At the r²SCAN+U level, triclinic Ti₅V(PO₄)₆ (P1) shows a volume per atom of 12 Å^3/atom.
According to r²SCAN, Sr8Mg (I4/mmm) has a volume per atom of 51 Å^3/atom.
Experiment gives Ba2Mg(PO4)2 (P21/c) a volume of 14.52 Å³/atom (293 K, diffraction). According to r²SCAN, monoclinic Ba₂Mg(PO₄)₂ (P2₁/c) has a volume per atom of 15 Å^3/atom.
At the r²SCAN level, WMo9 (P4/mmm) shows a volume per atom of 16 Å^3/atom.
According to r²SCAN, NbCoRhZn (F-43m) has a volume per atom of 14 Å^3/atom.
According to r²SCAN+rVV10, AuScTe2 (Amm2) has a volume per atom of 25 Å^3/atom.
According to r²SCAN+rVV10, monoclinic SrEuBr₄ (P2/m) has a volume per atom of 35 Å^3/atom.
According to r²SCAN, orthorhombic TaNiRhPd (Pmmm) has a volume per atom of 14 Å^3/atom.
According to r²SCAN, orthorhombic Y₃Al₄ (Immm) has a volume per atom of 23 Å^3/atom.
According to r²SCAN+rVV10, Sc2GeBr2 (R-3m) has a volume per atom of 25 Å^3/atom.
According to r²SCAN+U, monoclinic Na₂InUCl₈ (P2/m) has a volume per atom of 28 Å^3/atom.
According to r²SCAN+rVV10, triclinic C₂₄H₃₆N₂O₆S₂ (P1̄) has a volume per atom of 9 Å^3/atom.
According to r²SCAN, hexagonal YbMgGa₄ (P6̄m2) has a volume per atom of 19 Å^3/atom.
According to r²SCAN+rVV10, C24H28Cl4N4O4Pt (P-1) has a volume per atom of 11 Å^3/atom.
At the r²SCAN level, orthorhombic BaCaCuSi₃ (Fmmm) shows a volume per atom of 23 Å^3/atom.
At the r²SCAN level, tetragonal Sc₃ZnGa₂ (P4/mmm) shows a volume per atom of 19 Å^3/atom.
At the r²SCAN+U level, Ag5CoF8 (I-4) shows a volume per atom of 13 Å^3/atom.
At the r²SCAN+U level, monoclinic YCoF₆ (C2) shows a volume per atom of 14 Å^3/atom.
At the r²SCAN level, hexagonal Hf₆MnBi₂ (P6̄2m) shows a volume per atom of 22 Å^3/atom.
According to r²SCAN+rVV10, monoclinic RbAm₂SbS₈ (Cm) has a volume per atom of 26 Å^3/atom.
At the r²SCAN level, RhZnGa (Pmmm) shows a volume per atom of 17 Å^3/atom.
At the r²SCAN+rVV10 level, monoclinic Y₅SbSe₅ (C2/m) shows a volume per atom of 27 Å^3/atom.
According to r²SCAN+U, rhombohedral InTi₂(PO₄)₃ (R3̄c) has a volume per atom of 13 Å^3/atom.
At the r²SCAN level, U2Fe3Si5 (Ibam) shows a volume per atom of 15 Å^3/atom.
At the r²SCAN+rVV10 level, monoclinic La₆Ge₂BiTe₃ (C2/m) shows a volume per atom of 33 Å^3/atom.
According to r²SCAN+rVV10, BaSiP2 (C2/c) has a volume per atom of 25 Å^3/atom.
According to r²SCAN, tetragonal GdPaRu₂ (P4/mmm) has a volume per atom of 20 Å^3/atom.
According to r²SCAN+U, La2CuRhO6 (P-1) has a volume per atom of 12 Å^3/atom.
According to r²SCAN, trigonal Pu₂O₂Se (P3̄m1) has a volume per atom of 19 Å^3/atom.
At the r²SCAN+rVV10 level, rhombohedral CaMgPBr (R3̄m) shows a volume per atom of 25 Å^3/atom.
At the r²SCAN level, orthorhombic Nb₂WSi₆ (C222) shows a volume per atom of 14 Å^3/atom.
According to r²SCAN, cubic NbFe₄Co (F4̄3m) has a volume per atom of 13 Å^3/atom.